DFT results

We ran PBEsol on rhombohedral CdPtH₆ [R3̄, #148] (under 6 GPa pressure) and found that its calculated VBM–CBM gap is 1.17 eV.

When monoclinic LuScTa₂O₈ [P2, #3] (uniaxially strained by -1% along [001]) is calculated with MACE-MPA-0+D3(BJ) (machine-learned potential), the cell volume per atom is 12.0 A^3/atom.

When tetragonal PtNi₂ [I4/mmm, #139] (uniaxially strained by -0.8% along [110]) is calculated with MEAM (force field) (remark: doubtful: it relaxed to a cell whose proportions differ from the given one's by over 8%), the cell volume per atom is 12.5 A^3/atom.

We ran SevenNet-0 (machine-learned potential) on hexagonal SiP₂O₇ [P6₃/m, #176] ((0001)-plane biaxial strain: +1.5%) and found that its cell volume per atom is 12.3 A^3/atom. Experimentally, unstrained SiP2O7 (P21/c) has a volume of 10.88 Å³/atom (diffraction).

When hexagonal MnB₂ [P6/mmm, #191] ((112̄0)-plane biaxial strain: -1.2%) is calculated with r²SCAN (remark: not the ground state; doubtful; without LO-TO splitting), the highest phonon wavenumber at q = 0 (without LO–TO splitting) is 704 cm⁻¹.

We ran MACE-MPA-0 (machine-learned potential) on orthorhombic MgSi₂O₄ [Imma, #74] (remark: without LO-TO splitting) and found that its highest phonon wavenumber at q = 0 (without LO–TO splitting) is 755 cm⁻¹.

When Al3InAs4 [P-43m] (on the lattice of InGa3As4) is calculated with r²SCAN, the calculated VBM–CBM gap is 1.89 eV.

We ran PBEsol on PtNiCu2 [Pmm2] (remark: doubtful: it includes the strain energy of another functional's geometry) and found that its heat of formation is -0.03 eV atom⁻¹.

When Hf2ZrRuN4 [Pmmm] (+0.8% biaxial strain in the (001) plane) is calculated with PBE, the D(E) averaged from about 0.2 eV below to about 0.2 eV above E_F is 0.347 states/eV per atom, the E(ε) − E(0) is 2.108 meV/atom and the mean biaxial stress (tension positive) is 3.786 GPa.

We ran rev-vdW-DF2 on rhombohedral SnGeBi₂Te₅ [R3m, #160] and found that its heat of formation is -0.19 eV atom⁻¹.

We ran optB86b-vdW on trigonal V₂SSe₃ [P3m1, #156] and found that its D(E) averaged from about 0.2 eV below to about 0.2 eV above E_F is 0.475 states/eV per atom, its DOS spin polarization near E_F is -26.20 % and its largest atomic spin magnetic moment is 0.807 μ_B.

We ran PBEsol on YSc2GaN4 [I4/mmm] and found that its heat of formation is -1.45 eV atom⁻¹.

We ran MACE-MPA-0 (machine-learned potential) on cubic InBi [Pm3̄m, #221] and found that its cell volume per atom is 29.4 A^3/atom. Measurements on InBi (P4/nmm) find a volume of 29.88 Å³/atom (diffraction).

We ran PBEsol on trigonal Zn₈S₅Se₃ [P3m1, #156] ((0001)-plane biaxial strain: +2%) and found that its E(ε) − E(0) is 6.773 meV/atom and its mean biaxial stress (tension positive) is 2.758 GPa.

When hexagonal Rb₃Fe₂F₉ [P6₃/mmc, #194] is calculated with PBE+U, the cell length a is 6.160 Å and the lattice constant c is 14.89 Å.

We ran optB88-vdW on cubic La₃Pt₃Sb₄ [I4̄3d, #220] (remark: doubtful: it includes the strain energy of another functional's geometry) and found that its heat of formation is -1.03 eV atom⁻¹.

We ran PBEsol on hexagonal Al₃PAs₂ [P6₃mc, #186] (same cell size and shape as Ga₃PAs₂) and found that its ⟨d_NN⟩ is 2.403 Å and its average nearest-neighbor distance at the 4-coordinate Al site is 2.419 Å.

When rhombohedral CdMnSSe [R3m, #160] (under biaxial strain of +2% in the (0001) plane, other dimensions fixed) is calculated with PBEsol, the magnetization M is 0.00 μB per atom.

When hexagonal WPCl [P6̄m2, #187] is calculated with r²SCAN, the D(E) averaged from about 0.2 eV below to about 0.2 eV above E_F is 0.619 states/eV per atom.

When Li2TiO3 [C2/c] (-1.6% biaxial strain in the (001) plane) is calculated with CHGNet 0.3.0 (machine-learned potential), the E(ε) − E(0) is 2.675 meV/atom and the mean biaxial stress (tension positive) is -3.120 GPa.

We ran r2SCAN+D3(BJ) on orthorhombic In₃P₂As [C222, #21] (uniaxially strained by +1.5% along [010]) and found that its calculated VBM–CBM gap is 0.45 eV.

We ran LDA on trigonal InVCSn [P3m1, #156] (under 0.5 GPa pressure) and found that its magnetization M is 0.10 μB per atom.

We ran PBE on Ti7Cu3Al4 [P4mm] and found that its D(E) averaged from about 0.4 eV below to about 0.4 eV above E_F is 0.972 states/eV per atom, its DOS spin polarization near E_F is 0.84 % and its largest atomic spin magnetic moment is 0.346 μ_B.

We ran HSE06@PBE on orthorhombic HfGeSi₂O₈ [C222, #21] and found that its calculated VBM–CBM gap is 5.52 eV.